DFT results

According to rev-vdW-DF2, trigonal WMoSeSTe2 in P3m1 (+0.8% uniaxial deformation along [11-20]) has a lattice constant a of 3.385 Å, a lattice constant c of 13.29 Å, a density of 8.092 g/cm³, a mean distance to the nearest neighbour of 2.572 Å, a shortest distance from Mo to its first shell of neighbours of 2.440 Å and a longest distance from Mo to its first shell of neighbours of 2.730 Å.
At the GGA-PBE level, orthorhombic Ba3Ti2ZrO9 in Cmmm (-2.4% biaxial strain in (001), no Poisson relaxation) shows a calculated band gap of 2.12 eV.
At the Tersoff (force field) level, trigonal GeSi2 in P-3m1 (+2.4% isotropic strain within the (0001) plane) shows a volume of 21.6 Å³ per atom.
According to DFT-LDA, bcc Ti has a volume of 15.9 Å³ per atom. In experiments on it, the volume is 17.68 Å³/atom (298 K, diffraction).
According to PET-OMat-S (machine-learned potential), RePd9 in P-6m2 has a shear modulus (Hill average) of 45.94 GPa, a Young's modulus (Hill average) of 126.6 GPa, an elastic constant C11 of 251.3 GPa, an elastic constant C12 of 155.9 GPa, an elastic constant C13 of 116.7 GPa and an elastic constant C33 of 274.8 GPa.
At the AM05 level, hexagonal PdCo5 in P-6m2 shows a density of states within about 0.2 eV of the Fermi level of 0.887 states/eV per atom, a spin polarisation near the Fermi level of -62.91 % and a largest spin moment on one atom of 1.710 μB.
According to PBE+SOC, an atomically thin sheet of SnS has an electron effective mass of 0.21 electron masses.
According to GGA-PBEsol, anhydrite (CaSO4) has a volume of 12.6 Å³ per atom. When it is measured, the volume is 12.71 Å³/atom (diffraction).
At the GW (G0W0@PBE) level, tetragonal YBi2O4Cl in P4/mmm (+2.25% uniaxial deformation along [001]) shows a calculated smallest direct gap of 2.623 eV.
At the GGA-PBEsol level, Pb3VO5 in I4/mcm shows a volume of 15.9 Å³ per atom.
At the PET-OMat-S (machine-learned potential) level, tetragonal Mo2HfCN2 in I4/mmm shows a volume of 10.9 Å³ per atom.
According to LDA (VWN), cubic PbFCl in F-43m has a calculated band gap of 3.61 eV. Measurements on PbFCl (P4/nmm) find a band gap of 5.2 eV (single crystal, reflection spectroscopy).
According to SCAN, trigonal In3AlGa2P6 in P31m has a calculated band gap of 1.35 eV.
According to rigid-ion Morse (force field), MgZnO2 in Pmn21 has a lowest optical phonon at the zone centre (negative if imaginary) of 109.0 cm⁻¹.
At the GGA-PBEsol level, tetragonal Cu2ZnTiSe4 in I-42m (under an applied pressure of 4 GPa) shows a calculated smallest direct gap of 0.627 eV.
According to DFT-LDA, rock-salt YN in Fm-3m has a volume of 14.0 Å³ per atom. Measurements on it find a volume of 14.50 Å³/atom (diffraction).